{"compound": "pyrite-type platinum diantimonide", "experiment": "a = 6.44 Å", "method": "r²SCAN-L", "unit-cell edge length a [Å]": 6.548}